Computed values

PBEsol predicts that Ir2PtAl4 [No. 166] has an elastic stiffness constant C33 of 292.9 GPa, an elastic stiffness constant C44 of 85.46 GPa, a Poisson's ratio (Voigt–Reuss–Hill average) of 0.292, a polycrystalline P-wave velocity of 5.358 km/s, a transverse acoustic velocity v_T in polycrystalline form of 2.903 km/s and an elastic-constant Debye temperature T_D of 392.1 K.
r²SCAN predicts that BeTe [P42/mnm] (+1% uniaxial strain along [110]) has a total energy per atom referenced to zero strain of 0.440 meV per atom and a uniaxial stress (+ tensile, − compressive) of 0.598 GPa.
PBEsol predicts that Na2LiInBr6 [No. 146] has a bulk modulus B_0 of 12 GPa.
vdW-DF3-opt2 predicts that Ti3NbN [Pm-3m] has a volume per atom of 14.3 Å³ per atom.
PBEsol predicts that La2Fe2O3S2 [No. 139] has an average DOS within approximately ±0.2 eV of the Fermi level of 0.536 states/eV per atom, a spin polarization P close to the Fermi level of -17.40 % and a maximum site-projected spin moment of 2.833 μ_B. In experiments on La2Fe2O3S2 (I4/mmm), the ordered moment is 3.3 μB (anti-Sr2MnO2Mn2Sb2 type, tetragonal, for Fe, 1.8 K, neutron powder diffraction).
PBEsol predicts that half-Heusler HfPtGe [F-43m] (+0.8% biaxial strain in the (111) plane) has a volume per atom of 19.2 Å³ per atom.
r²SCAN gives CaBe2P2 [P-3m1] a crystal density of 2.482 g/cc, an avg. NN distance r_NN of 2.360 Å, a lattice parameter along the a axis of 3.745 Å, a length of lattice vector c of 6.613 Å and an average of the 4 shortest interatomic distances from the Be site of 2.245 Å. Experimentally, it has a = 3.76, c = 6.641 Å (Guinier X-ray powder diffraction).
r2SCAN+rVV10 predicts that ScGaAl2N4 [No. 111] (+1.5% biaxial strain in the (001) plane, other dimensions held) has a calculated E_g of 3.29 eV.
TPSSh gives SbTeS [No. 12] a calculated direct gap E_g,dir of 1.133 eV.
MACE-MPA-0 (machine-learned potential) gives Sr2MoWO6 [P-1] (remark: without LO-TO splitting) a highest-frequency Γ mode without LO–TO splitting of 711 1/cm.
PBEsol gives Sc2InGaO6 [P-3m1] (-3% uniaxial strain along [0001], other dimensions held) a lowest optical phonon frequency at Γ (imaginary shown as negative) of 72.94 1/cm.
LDA (VWN) gives MgHgSn2As2P2 [No. 5] (remark: doubtful: the gap is so narrow that the bands may be crossed or inverted) a calculated E_g of 0.07 eV.